Computed values

Q: What does SevenNet-0 (machine-learned potential) give for Ti₆Fe₅Al in #71 (remark: without LO-TO splitting)?
A: The highest optical phonon frequency at Γ is 316 cm⁻¹.

Task: estimate the r²SCAN result for Hf3Fe4Sn in R-3m.
Answer: average volume per atom 15.0 Å³ per atom

Experimentally, unstrained C4H7BrINS2 (Cc) has a volume of 14.56 Å³/atom (293 K, diffraction).
Q: What does r²SCAN+D3(BJ) give for C₄H₇BrINS₂ in #9 (-4.5% strain applied along the [100] axis)?
A: The average volume per atom is 13.8 Å³ per atom.

Task: estimate the HSE result for Na₃TaF₈ in #15 (under biaxial strain of +1% in the (100) plane).
Answer: calculated energy band gap 7.11 eV

Task: estimate the GGA-PBEsol result for CoGeF₄ in #15.
Answer: calculated energy band gap 0.43 eV

Q: What does vdW-DF-cx give for RhPd₃ in #59 (remark: doubtful: the run may have ended in a false, metastable or unconverged electronic or spin state)?
A: The N(E) within ~0.2 eV of E_F is 2.346 states/eV per atom and the largest on-site spin moment is 0.000 μB.

Q: What does SevenNet-0 (machine-learned potential) give for CrVNbN₃ in #107 (remark: doubtful: it relaxed to a cell whose proportions differ from the given one's by over 8%)?
A: The B_0 is 272 GPa.

Q: What does GGA-PBEsol give for MgV₂B₆ in #191?
A: The B_0 is 245 GPa.

Q: What does AM05 give for Ca₂Au₄GaGe₃ in #115 (remark: doubtful: the average over energy may be far from the value at the Fermi level itself, and can even change the other way)?
A: The N(E) within ~0.2 eV of E_F is 0.393 states/eV per atom.

Q: What does GGA-PBEsol give for CaAl₂Te₄ in #97 (under biaxial strain of +3% in the (110) plane)?
A: The calculated smallest direct gap is 1.339 eV.

Task: estimate the HSE06+D3 result for C₂H₇N₃O₂ in #2 (under biaxial strain of -1.2% in the (010) plane).
Answer: maximum first-shell bond length around carbon 1.095 angstrom and lattice strain perpendicular to the (010) planes 1.161 %

Q: What does SCAN+rVV10 give for Mg₂C in #225 (+1% strain applied along the [111] axis)?
A: The strain-induced change in total energy is 0.634 meV/atom and the σ_uniaxial (tensile > 0) is 1.526 GPa.

Q: What does GGA-PBEsol give for Fe₂As₂O₇ in #14?
A: The formation energy is -1.12 eV/atom.

Q: What does TM give for SrO₂ in #205?
A: The harmonic average of the effective mass of holes over crystal directions is 1.698 m0.

Q: What does GGA-PBEsol give for ZrSiGe2 in Pmm2?
A: The formation energy is 0.39 eV/atom.

Task: estimate the PET-OMAD-S (machine-learned potential) result for ZnGeTe₂ in #123.
Answer: G_H 31.30 GPa, E_VRH 79.64 GPa, elastic stiffness constant C11 96.22 GPa, elastic stiffness constant C12 53.49 GPa, elastic stiffness constant C13 24.29 GPa and elastic stiffness constant C33 128.3 GPa

Q: What does HSE06+SOC give for Cs3TbF6 in Fm-3m?
A: The largest on-site spin moment is 5.809 μB and the maximum on-site orbital magnetic moment (absolute value) is 1.208 μB.

Q: What does MACE-MPA-0 (machine-learned potential) give for Pb3CdSnS5 in R3m?
A: The B_0 is 54 GPa.

Q: What does HSE give for Cs₂GeClBr₃ in #71?
A: The a-axis length is 5.335 angstrom, the lattice parameter b is 5.550 angstrom, the cell parameter along the c axis is 18.12 angstrom, the calculated density is 3.797 g/cm³, the average distance from each atom to its closest neighbor is 3.018 angstrom and the d_min(Cl–first shell) is 2.668 angstrom.

Task: estimate the r²SCAN+rVV10 result for ordered Ge₀.₅Sn₀.₅S₀.₅Se₀.₅ in #25.
Answer: CBM effective mass 0.20 m0

Task: estimate the LDA result for ordered InAs₀.₅P₀.₅ in #123 (remark: doubtful: it includes the strain energy of another functional's geometry).
Answer: ΔE vs. P4/nmm order 5.228 meV/atom

Q: What does r²SCAN give for Cu₃Al₅ in #12 (under 8 GPa)?
A: The maximum first-shell bond length around copper is 2.734 angstrom and the (V − V_0)/V_0 is -5.961 %.

Q: What does r²SCAN give for VF₃ in #221 (two-up, two-down spin sequence)?
A: The N(E) within ~0.4 eV of E_F is 0.637 states/eV per atom, the largest on-site spin moment is 1.530 μB and the relative energy (FM start = 0) is 34.03 meV per V atom.

Q: What does PBE0 give for Pb₃Sn₃S₂Se₄ in #164?
A: The average volume per atom is 27.2 Å³ per atom.